Simulation summary

InGa2BN4 [P3m1], at 8 GPa by PBE0@PBE => calculated band gap 2.9 eV
Al₂PtIr [P4/mmm] by vdW-DF => average DOS within approximately ±0.2 eV of the Fermi level 0.244 states/eV per atom, average band velocity magnitude at E_F 8.276 10⁵ m/s
TlSbO₃ [R3̄] by CHGNet 0.3.0 (machine-learned potential) => volume per atom 17 Å³/atom [experiment: TlSbO3 (P6322): volume = 17.40 Å³/atom (diffraction)]
TiRuIrAl [P4mm], at 3 GPa by hybrid DFT (HSE06) => calculated band gap 0.0 eV
NiTiGe [Pnma], (010) biaxial strain, ε = +1.2% by DFT-PBEsol => volume per atom 14 Å³/atom
CoPtNi2 [Pmmm] by WC (remark: doubtful: it includes the strain energy of another functional's geometry) => enthalpy of formation 0.0 eV/atom
ordered RuCl₂.₅Br₀.₅ [Amm2], (001) biaxial strain, ε = +1.5% by rev-vdW-DF2 => volume per atom 23 Å³/atom
Zn₂MgO₃ [P3m1], (0001) biaxial strain, ε = -0.75% by DFT-PBEsol => elastic strain energy 0.960 meV atom⁻¹, direction-averaged in-plane stress σ_ip (positive for tension) -1.605 GPa
MnVO3 [R-3] by DFT-PBEsol => maximum atom-resolved spin moment 3.946 Bohr magnetons
Zn₃CdMg₂O₆ [Cm], ε = -2.25% along [001], all other strain components zero by r2SCAN+D3(BJ) => calculated band gap 1.7 eV
Sn₂Cu₃Ag₂Pd [Pm], under uniaxial strain of -2.4% in the [100] direction by TPSS => calculated band gap 0.0 eV
Zn₂Te₃O₈ [C2/c] by DFT (r2SCAN) (remark: doubtful) => orientationally averaged effective hole mass (harmonic average) 4.291 m₀
ordered CsBr₀.₇₅Cl₀.₂₅ [Im3̄m] by DFT-PBEsol => enthalpy of formation -1.9 eV/atom
rutile-type vanadium difluoride, (001) biaxial strain, ε = +1% by revPBE+U => total magnetic moment per atom 1.0 Bohr magnetons per atom
boron nitride [F4̄3m] by DFT (r2SCAN) => a 3.610 angstrom, density 3.505 g/cm^3, mean nearest-neighbour distance 1.563 angstrom, minimum first-shell coordination distance d_min of B 1.563 angstrom, distance from B to its farthest first-shell neighbor 1.563 angstrom [experiment: a = 3.62 Å (cubic), density = 3480 kg/m³ (cubic (β))]
Sn₂Ge₅S₇ [C2/m] by DFT (LDA) => volume per atom 20 Å³/atom